Simulation summary

Compound; Space group; Case; Theory; Remark; Result; experiment
tetragonal CaPbNb₂O₆; P4mm; -; MACE-MPA-0 (machine-learned potential); -; volume 14 Å³/atom; -
hexagonal SiO₂; P6₂22; -; LDA; -; mean electron mass 0.67 m_e; SiO2 (amorphous): electron mass 0.5 m_e (film, tunnelling effective mass, thermally grown thin oxide, Fowler-Nordheim tunnelling)
tetragonal In₂AsBi; P4̄m2; -; vdW-DF; without LO-TO splitting; top optical phonon 116 cm-1; -
hexagonal LuMn₆Sn₄Ge₂; P6/mmm; -; PBE; -; largest spin moment on one atom 2.260 μB; -
ZnAl6SnN8; Pm; -; HSE06@PBE; -; theoretical band gap 3.6 eV; -
Fe4C; Pm-3m; -; LDA; -; theoretical band gap 0.0 eV; -
epsilon-Ag2V4O11; C2/m; -; PBE; -; energy of formation -1.9 eV/atom; -
CdS; P63/mmc; -; rev-vdW-DF2; -; "density 5.802 g/cm³; mean distance to the nearest neighbour 2.745 Å; lattice constant a 3.847 Å; lattice constant c 6.452 Å; mean distance from the Cd site to its 3 nearest neighbours 2.745 Å"; CdS (phase not stated): density 4.82 g/cm³ (single crystal, hexagonal, class 6mm)
tetragonal AlAsO₄; P4̄2₁m; -; PBE; doubtful; hole mass (harmonic mean over directions) 2.849 m_e; -
wurtzite InP; P63mc; -; r2SCAN+D3(BJ); -; bulk modulus 71 GPa; InP (F-43m): bulk modulus 72.47 GPa
TaNb2CN2; C2/m; at 4 GPa; r2SCAN; -; density of states within about 0.4 eV of the Fermi level 0.407 states/eV per atom; -
trigonal ordered Ga₀.₈₇₅Al₀.₁₂₅N; P3m1; +2% biaxial (0001) strain at constant perpendicular cell length; PBEsol; -; "mean distance to the nearest neighbour 1.961 Å; shortest distance from Al to its first shell of neighbours 1.909 Å; longest distance from Al to its first shell of neighbours 1.950 Å"; -
hexagonal Na₂Co₃Au; P6₃/mmc; -; PBE; -; energy of formation 0.3 eV/atom; -
B1 AlP; -; -; r2SCAN; -; volume 16 Å³/atom; -
HfS2; -; sheet; PBEsol; -; energy of formation -1.6 eV/atom; -
Ca2SbCl; P3m1; -; PET-OMat-S (machine-learned potential); without LO-TO splitting; top optical phonon 230 cm-1; -
trigonal ordered Sn₀.₁₂₅Si₀.₈₇₅C; P3m1; -; PBE; -; "lattice constant a 3.155 Å; lattice constant c 20.76 Å; density 3.819 g/cm³; mean distance to the nearest neighbour 1.906 Å; shortest distance from C to its first shell of neighbours 1.856 Å; longest distance from C to its first shell of neighbours 2.054 Å"; -
orthorhombic IrCo₃; Cmmm; -; PBE; -; energy of formation 0.0 eV/atom; -
orthorhombic SrSnO₃; Pnma; -; GLLB-SC; -; mean electron mass 0.36 m_e; -
rhombohedral Cu₂SnWO₆; R3̄; -; LDA; doubtful: it includes the strain energy of another functional's geometry; energy of formation -1.7 eV/atom; -
Pt3CoGeSi3; Pm; -1.5% biaxial strain in the (001) plane, other dimensions held; PBEsol; -; theoretical band gap 0.0 eV; -
trigonal Ga₂AlP₃; P3m1; -; PBEsol+D3(BJ); -; volume 20 Å³/atom; -
cubic Ge₅HfN₈; F4̄3m; -; SevenNet-0 (machine-learned potential); without LO-TO splitting; top optical phonon 891 cm-1; -
hcp Ta; P63/mmc; -; SevenNet-l3i5 (machine-learned potential); -; volume 19 Å³/atom; Ta (P-421m): volume 18.41 Å³/atom (diffraction)
hexagonal Gd₂O₃; P3̄m1; -; r2SCAN; -; "hole mass (harmonic mean over directions) 1.022 m_e; largest spin moment on one atom 6.750 μB"; -
ordered Hf₀.₅Zr₀.₅SeTe; -; freestanding sheet, uniaxial Δa/a_0 = +1.5%, with a the shortest lattice vector; PBE; -; "energy relative to the unstrained cell 1.443 meV/atom; uniaxial stress, positive in tension 0.776 N/m"; -
Zn3SiO5; P4/nmm; +1% biaxial strain in the (001) plane, other dimensions held; PBE; -; theoretical band gap 1.6 eV; -
cubic GaN; -; -; PBEsol; -; volume 11 Å³/atom; GaN (P63mc): volume 11.52 Å³/atom (diffraction)
rhombohedral ordered Na₀.₅Li₀.₅TaO₃; R3; ε = +3% along [11̄00], all other strain components zero; PBEsol; doubtful: the k-points may have missed a band edge, or a crossing of bands; hole mass (harmonic mean over directions) 2.916 m_e; -
body-centered cubic Ru; -; -; r2SCAN+rVV10; -; volume 14 Å³/atom; Ru (P63/mmc): volume 13.55 Å³/atom (diffraction)
Janus SnSSe; P3m1; +2.4% biaxial strain in the (0001) plane; PBE+D3(BJ); doubtful; mean electronic relative permittivity 11.38; -
bilayer Ruddlesden-Popper Sr₃Mo₂O₇; -; -; RPBE; -; density of states within about 0.4 eV of the Fermi level 0.387 states/eV per atom; -